Task: estimate the r²SCAN+U result for double perovskite Ba2NiMoO6 (Fm-3m).
Answer: max. atomic moment 1.72 μ_B, μ_0M_s 0.00 T and energy of the lowest non-ferromagnetic order relative to the ferromagnetic state -14.3 meV per magnetic atom
In the lab, Ba2NiMoO6 (Fm-3m) shows an ordered moment of 2.04 μB (for Ni, by neutron diffraction, on a powder).

Q: What does DFT-r2SCAN give for tetragonal BaCrN2 (I-42d)?
A: The max. atomic moment is 1.64 μ_B, the μ_0M_s is 0.37 T, the Fermi-level spin polarization magnitude is 100 % and the energy of the lowest non-ferromagnetic order relative to the ferromagnetic state is 44 meV per magnetic atom.

Task: estimate the DFT-HSE06 result for tetragonal SrV4O9 (P4/n).
Answer: max. atomic moment 0.68 μ_B, μ_0M_s 0.00 T and energy of the lowest non-ferromagnetic order relative to the ferromagnetic state -7 meV per magnetic atom

Task: estimate the r²SCAN+U result for monoclinic SrV4O8 (P21/c).
Answer: max. atomic moment 1.45 μ_B, μ_0M_s 0.48 T and energy of the lowest non-ferromagnetic order relative to the ferromagnetic state 10 meV per magnetic atom

Q: What does DFT-r2SCAN give for quadruple perovskite BiCu3Mn4O12?
A: The max. atomic moment is 2.73 μ_B, the μ_0M_s is 0.60 T, the Fermi-level spin polarization magnitude is 100 % and the energy of the lowest non-ferromagnetic order relative to the ferromagnetic state is -74 meV per magnetic atom.

Task: estimate the r²SCAN+U+rVV10 result for orthorhombic CuMnVO4 (Cmcm).
Answer: max. atomic moment 4.18 μ_B, μ_0M_s 0.00 T and energy of the lowest non-ferromagnetic order relative to the ferromagnetic state -7 meV per magnetic atom

Task: estimate the r²SCAN+U result for orthorhombic ZnW2O6 (Pmn21).
Answer: max. atomic moment 0.41 μ_B, μ_0M_s 0.00 T and energy of the lowest non-ferromagnetic order relative to the ferromagnetic state -35 meV per magnetic atom

Q: What does DFT-r2SCAN give for trigonal FeCo3Al2 (P-3m1)?
A: The max. atomic moment is 2.90 μ_B, the μ_0M_s is 0.88 T, the Fermi-level spin polarization magnitude is 29 % and the energy of the lowest non-ferromagnetic order relative to the ferromagnetic state is 59 meV per magnetic atom.